Crystal  Symmetry  System  Theory  Volume per atom [Å³/atom]  expt.
beta-Ge3N4  P63/m  -  SevenNet-l3i5 (machine-learned potential)  12.7  -
Ga3AlSb4  P-4m2  -  PBEsol  28.8  -
YScSn  I4/mmm  -  PBE  26.7  -
β-Pb₃P₂O₈  R3̄m  biaxially strained by +3% in the (112̄0) plane  rev-vdW-DF2  14.0  unstrained Pb3P2O8 (C2/c): volume = 13.93 Å³/atom (diffraction)
Ti₄Ni₃P₈  P4̄m2  -  SevenNet-l3i5 (machine-learned potential)  13.3  -
In2GaPAs2  Cm  -1% biaxial strain in the (001) plane  SevenNet-l3i5 (machine-learned potential)  26.2  -
CdZn₃S₂Se₂  Cmm2  biaxially strained by +1.6% in the (100) plane  SevenNet-0+D3(BJ) (machine-learned potential)  22.8  -
GeSiN₂O  P2₁  uniaxial strain ε = -1% along [010]  PBEsol  12.9  -
HfPdPb  Cmcm  at 10 GPa  LDA  17.7  -
Sr₂Y₂CP₂  P6̄m2  uniaxial strain ε = +1.5% along [11̄00]  PET-MAD-S 1.6 (machine-learned potential)  27.3  -
ordered HgS₀.₅Se₀.₅  Pmc2₁  -  PBEsol  27.2  -
t-tellurium  -  biaxially strained by +1% in the (0001) plane  PBEsol  32.1  unstrained Te (P3121): volume = 34.00 Å³/atom (diffraction)
Mo₃ReS₈  P6̄m2  -  PBE+D3(BJ)  17.1  -
PbGe  F-43m  -  r²SCAN  31.7  -
rock-salt zinc monoxide  Fm3̄m  -  PBEsol  9.7  ZnO (P63mc): volume = 11.90 Å³/atom (293 K, diffraction)
cadmium metasilicate  R3̄c  -  MACE-MPA-0 (machine-learned potential)  9.5  CdSiO3 (P21/c): volume = 12.62 Å³/atom (293 K, diffraction)
ordered Sc₀.₅Al₀.₅N  P6̄m2  -  PBEsol  11.6  -
In3GaAs4  R3m  -  PET-OMAD-S (machine-learned potential)  26.9  -
MgCoO₂  Ama2  -  MACE-MPA-0 (machine-learned potential)  12.7  -
Ti2CN  P-6m2  -  PBEsol  11.3  -
BaHg₂SnO₅  P3m1  -  revPBE+D3(BJ)  15.8  -
Pb4SnS5  I4/mmm  at 4 GPa  SevenNet-0 (machine-learned potential)  24.9  -
LaBiAl₂O₆  P3̄m1  -  PBE  13.5  -
HfNbO₄  R3̄m  -  r²SCAN  10.5  -